When rhombohedral SnAl₂BaO₆ [R32, rhombohedral] is calculated with DFT (PBEsol), the lattice constant a is 5.353 Å, the lattice constant c is 13.38 Å, the density is 6.090 g/cm³ and the mean distance to the nearest neighbour is 2.002 Å.
We ran DFT (PBEsol) on orthorhombic HgCs₂GeCl₆ [Amm2, orthorhombic] (-0.75% strain applied along the [001] axis) and found that its lattice constant a is 10.48 Å, its lattice constant b is 7.497 Å, its lattice constant c is 7.447 Å, its density is 4.268 g/cm³, its mean distance to the nearest neighbour is 2.765 Å and its shortest distance from Cl to its first shell of neighbours is 2.397 Å.
When Sb2SeTe2 [R3m] (+1% uniaxial strain along [1-100]) is calculated with PBE+D3(BJ), the lattice constant a is 4.222 Å, the density is 6.476 g/cm³, the mean distance to the nearest neighbour is 2.953 Å, the shortest distance from Te to its first shell of neighbours is 2.986 Å, the longest distance from Te to its first shell of neighbours is 3.180 Å and the mean transverse strain is -0.349 %.
When MnCuAs (P4/nmm) is measured, a = 3.82, c = 6.318 Å (film, X-ray diffraction). When tetragonal MnCuAs (biaxially strained by -1.5% in the (001) plane) is calculated with DFT (PBE), the lattice constant a is 3.628 Å, the lattice constant c is 6.489 Å, the density is 7.519 g/cm³, the mean distance to the nearest neighbour is 2.463 Å, the shortest distance from Mn to its first shell of neighbours is 2.421 Å and the longest distance from Mn to its first shell of neighbours is 2.914 Å.
Measurements on unstrained LiO (hexagonal, P63/mmc) find a density of 2.31 g/cm³ (298 K). Measurements on unstrained LiO (P63/mmc) find a = 3.164, c = 7.724 Å (diffraction). When hexagonal LiO (biaxially strained by +1.5% in the (0001) plane) is calculated with DFT (PBEsol), the lattice constant a is 3.172 Å, the lattice constant c is 7.540 Å, the density is 2.318 g/cm³, the mean distance to the nearest neighbour is 1.799 Å, the shortest distance from O to its first shell of neighbours is 1.531 Å and the longest distance from O to its first shell of neighbours is 1.531 Å.
When InAlN2 [P3m1] is calculated with DFT (PBE), the lattice constant a is 3.337 Å, the lattice constant c is 5.507 Å, the density is 5.310 g/cm³, the mean distance to the nearest neighbour is 1.969 Å, the shortest distance from N to its first shell of neighbours is 1.879 Å and the longest distance from N to its first shell of neighbours is 2.205 Å.
When Ga4Se3S [P3m1] is calculated with PBE+D3(BJ), the lattice constant a is 3.740 Å, the lattice constant c is 15.76 Å, the density is 4.768 g/cm³ and the mean distance to the nearest neighbour is 2.445 Å.
We ran PBE+D3(BJ) on orthorhombic ordered W₀.₅Mo₀.₅Se₃ [Pmma, orthorhombic] and found that its lattice constant a is 9.241 Å, its lattice constant b is 9.203 Å, its lattice constant c is 6.036 Å, its density is 4.876 g/cm³, its mean distance to the nearest neighbour is 2.345 Å and its shortest distance from Mo to its first shell of neighbours is 2.245 Å.
Experiment gives unstrained BN (graphite-like, P63/mmc) a density of 2.25 g/cm³ (crystal specific gravity). Experiment gives unstrained BN (hexagonal, graphite type, P63/mmc) a = 2.51, c = 6.69 Å (298 K). We ran rev-vdW-DF2 on h-BN (biaxially strained by +0.5% in the (0001) plane) and found that its lattice constant a is 2.522 Å, its lattice constant c is 6.553 Å, its density is 2.282 g/cm³, its mean distance to the nearest neighbour is 1.456 Å, its shortest distance from N to its first shell of neighbours is 1.456 Å and its longest distance from N to its first shell of neighbours is 1.456 Å.
When Ag3AsSe3 (R3c) is measured, a = 11.299, c = 8.759 Å (diffraction). When rhombohedral Ag₃AsSe₃ [R3c, rhombohedral] is calculated with DFT (PBE), the lattice constant a is 11.43 Å, the lattice constant c is 9.264 Å, the density is 6.039 g/cm³ and the mean distance to the nearest neighbour is 2.508 Å.
When rhombohedral Zr₆CN₃ [R3, rhombohedral] (+1.5% strain applied along the [0001] axis) is calculated with r2SCAN meta-GGA, the lattice constant a is 5.655 Å, the lattice constant c is 16.07 Å, the density is 6.732 g/cm³, the mean distance to the nearest neighbour is 2.283 Å, the shortest distance from C to its first shell of neighbours is 2.295 Å and the longest distance from C to its first shell of neighbours is 2.331 Å.
We ran PBE+U on triclinic CoKSi₃O₈ [P1̄, triclinic] and found that its lattice constant a is 7.464 Å, its lattice constant b is 7.674 Å and its lattice constant c is 8.229 Å.
Experiment gives Ti2Yb2O7 (Fd-3m) a = 10.02 Å (cubic pyrochlore, 250 K, neutron powder diffraction). We ran DFT (PBEsol) on pyrochlore Ti₂Yb₂O₇ (remark: doubtful) and found that its lattice constant a is 9.944 Å.
When rhombohedral V₂Ti₂WC₅ [R3m, rhombohedral] is calculated with DFT (PBE), the lattice constant a is 3.021 Å, the lattice constant c is 37.07 Å, the density is 7.510 g/cm³, the mean distance to the nearest neighbour is 2.127 Å, the shortest distance from C to its first shell of neighbours is 2.075 Å and the longest distance from C to its first shell of neighbours is 2.178 Å.
We ran DFT-LDA on orthorhombic SnIn₃Au₂Pd₂ [Amm2, orthorhombic] (+2.4% strain applied along the [001] axis) and found that its lattice constant a is 4.199 Å, its lattice constant b is 6.792 Å, its lattice constant c is 21.30 Å, its density is 11.70 g/cm³, its mean distance to the nearest neighbour is 2.764 Å and its shortest distance from In to its first shell of neighbours is 2.736 Å.
We ran DFT (PBEsol) on rhombohedral TiZrMn₂O₆ [R3, rhombohedral] (biaxially strained by +1.2% in the (0001) plane) (remark: not the ground state) and found that its lattice constant a is 5.330 Å, its lattice constant c is 13.89 Å, its density is 5.026 g/cm³, its mean distance to the nearest neighbour is 2.008 Å, its shortest distance from Ti to its first shell of neighbours is 1.924 Å and its longest distance from Ti to its first shell of neighbours is 2.061 Å.
When monoclinic ordered SnS₀.₇₅Se₁.₂₅ [Cm, monoclinic] (biaxially strained by -4.5% in the (010) plane) is calculated with rev-vdW-DF2, the lattice constant a is 23.81 Å, the lattice constant b is 3.903 Å, the lattice constant c is 6.279 Å, the density is 5.696 g/cm³, the mean distance to the nearest neighbour is 2.606 Å and the shortest distance from S to its first shell of neighbours is 2.548 Å.
We ran DFT (PBE) on BaAl2PbO6 [R32] (at 3 GPa) and found that its lattice constant a is 5.430 Å, its lattice constant c is 13.47 Å, its density is 7.163 g/cm³, its mean distance to the nearest neighbour is 2.033 Å, its shortest distance from Pb to its first shell of neighbours is 2.229 Å and its longest distance from Pb to its first shell of neighbours is 2.229 Å.
When orthorhombic Mn₂Rb₂Sb₂O₇ [Imm2, orthorhombic] is calculated with PBE+U, the lattice constant a is 5.950 Å, the lattice constant b is 9.879 Å and the lattice constant c is 10.06 Å.
When tetragonal Nb₂Zr₃C₅ [I4/mmm, tetragonal] (P = 10 GPa) is calculated with DFT (PBE), the lattice constant a is 3.227 Å, the lattice constant c is 22.73 Å, the density is 7.288 g/cm³, the mean distance to the nearest neighbour is 2.245 Å, the shortest distance from C to its first shell of neighbours is 2.217 Å and the longest distance from C to its first shell of neighbours is 2.353 Å.
We ran PBE+D3(BJ) on VW2MoS8 [P3m1] (at 0.5 GPa) and found that its lattice constant a is 3.145 Å, its lattice constant c is 23.77 Å, its density is 6.289 g/cm³, its mean distance to the nearest neighbour is 2.386 Å, its shortest distance from S to its first shell of neighbours is 2.341 Å and its longest distance from S to its first shell of neighbours is 2.405 Å.
When monoclinic CoFeB₂ [P2₁/m, monoclinic] (+4.5% strain applied along the [001] axis) is calculated with DFT (PBEsol), the lattice constant a is 3.893 Å, the lattice constant b is 2.948 Å, the lattice constant c is 5.440 Å, the density is 7.255 g/cm³, the mean distance to the nearest neighbour is 1.945 Å and the shortest distance from Co to its first shell of neighbours is 2.099 Å.
When Sn2ZrTiO6 [P4mm] is calculated with DFT (PBE), the lattice constant a is 5.569 Å, the lattice constant c is 4.613 Å, the density is 5.485 g/cm³, the mean distance to the nearest neighbour is 2.005 Å, the shortest distance from O to its first shell of neighbours is 1.717 Å and the longest distance from O to its first shell of neighbours is 2.111 Å.
We ran r2SCAN meta-GGA on SiGe7 [Amm2] and found that its lattice constant a is 3.986 Å, its lattice constant b is 9.794 Å, its lattice constant c is 9.740 Å, its density is 4.686 g/cm³ and its mean distance to the nearest neighbour is 2.429 Å.
We ran DFT (PBEsol) on trigonal NiFeTe₂ [P3̄m1, trigonal] (biaxially strained by -3.6% in the (112̄0) plane) and found that its lattice constant a is 3.823 Å, its lattice constant c is 5.030 Å, its density is 9.331 g/cm³, its mean distance to the nearest neighbour is 2.510 Å, its shortest distance from Te to its first shell of neighbours is 2.508 Å and its longest distance from Te to its first shell of neighbours is 2.623 Å.
We ran DFT (PBE) on rhombohedral TiPbLa₂O₆ [R3̄, rhombohedral] and found that its lattice constant a is 6.129 Å, its lattice constant c is 14.19 Å, its density is 6.786 g/cm³, its mean distance to the nearest neighbour is 2.125 Å, its shortest distance from Pb to its first shell of neighbours is 2.533 Å and its longest distance from Pb to its first shell of neighbours is 2.533 Å.
Measurements on TeBr2 (phase not stated) find a density of 5.24 g/cm³. We ran r2SCAN+D3(BJ) on tetragonal TeBr₂ [P4₂/mnm, tetragonal] and found that its lattice constant a is 8.112 Å, its lattice constant c is 3.858 Å, its density is 3.759 g/cm³, its mean distance to the nearest neighbour is 2.781 Å, its shortest distance from Te to its first shell of neighbours is 2.781 Å and its longest distance from Te to its first shell of neighbours is 2.781 Å.
We ran DFT (PBE) on In2GaN3 [Cmc21] and found that its lattice constant a is 10.39 Å, its lattice constant b is 5.994 Å, its lattice constant c is 5.581 Å, its density is 6.523 g/cm³ and its mean distance to the nearest neighbour is 2.043 Å.
When orthorhombic MnPdPtCo [Pmmm, orthorhombic] (-1.6% strain applied along the [010] axis) is calculated with DFT (PBE), the lattice constant a is 3.768 Å, the lattice constant b is 3.781 Å, the lattice constant c is 3.890 Å, the density is 12.45 g/cm³, the mean distance to the nearest neighbour is 2.669 Å and the shortest distance from Co to its first shell of neighbours is 2.669 Å.
We ran DFT (PBE) on tetragonal BiNaS₂ [P4/mmm, tetragonal] and found that its lattice constant a is 4.103 Å, its lattice constant c is 5.566 Å, its density is 5.247 g/cm³, its mean distance to the nearest neighbour is 2.783 Å and its shortest distance from Bi to another atom is 2.783 Å.
We ran DFT (PBE) on Sc2PbZrO6 [Pmn21] (+1.5% uniaxial strain along [100]) and found that its lattice constant a is 8.104 Å, its lattice constant b is 5.810 Å, its lattice constant c is 5.489 Å, its density is 6.223 g/cm³, its mean distance to the nearest neighbour is 2.133 Å and its shortest distance from O to its first shell of neighbours is 2.064 Å.
When a sheet of MoTe₂ (uniaxial ε = +3% along the shortest lattice translation) is calculated with DFT (PBE), the lattice constant a is 3.593 Å, the lattice constant b is 6.311 Å, the mean distance to the nearest neighbour is 2.764 Å, the height between the outermost atoms is 4.138 Å, the shortest distance from Te to its first shell of neighbours is 2.727 Å and the longest distance from Te to its first shell of neighbours is 2.846 Å.